B2 PdLi, Pt_Pd defect, 1 in 16
functional: vdW-DF2
mean density of states in a window of roughly ±0.4 eV centred on EF: 0.293 states/eV per atom

anti-Ruddlesden-Popper Ca4Sb2O (I4/mmm)
functional: DFT-r2SCAN
calculated largest gap near EF: 1.267 eV
calculated E_gap (HOMO-LUMO): 1.267 eV

wulfenite (MoPbO₄) (No. 88), (001) face, 9.0 Å film
functional: DFT-PBE
VBM depth below vacuum: 6.70 eV

Al₃Co (No. 123), Zn_Co defect, 1 in 8
functional: DFT-PBEsol
substitution energy: 1.47 eV

CuLaO₂, (11-20) film, about 8 Å thick
functional: HSEsol
electron affinity χ: 1.36 eV

PtAg₃ (No. 221), (111) face, 4.6 Å film
functional: DFT-PBEsol
remark: doubtful
mean density of states in a window of roughly ±0.2 eV centred on EF: 0.433 states/eV per atom

anatase-type ZrO₂ (No. 141), (110) face, 7.1 Å film
functional: DFT-PBEsol
electron affinity χ: 2.65 eV
experiment: ZrO2 (phase not stated): electron affinity 2.07 eV

GaScN₂ (No. 227)
functional: DFT-PBEsol
calculated band-gap energy: 1.28 eV

monoclinic WZnO₄, (001) face, 7.5 Å film
functional: HSE06@PBE
electron affinity χ: 4.27 eV

TiBaO₃ (No. 221)
functional: AM05
mean atomic volume: 12.7 Å^3/atom
experiment: volume 13.61 Å³/atom (diffraction)

magnesite (MgCO3) (R-3c), Cd substituting for Mg, 1 in 8
functional: HSE06@PBE
calculated largest gap near EF: 6.807 eV
calculated E_gap (HOMO-LUMO): 6.807 eV

CuCo (No. 194), Pd_Cu defect, 1 in 18
functional: DFT-PBEsol
mean density of states in a window of roughly ±0.4 eV centred on EF: 1.025 states/eV per atom
spin polarization near EF: -64.55 %
net μ_spin per cell: 27.61 μ_B
largest local spin magnetic moment μ_spin: 1.545 μ_B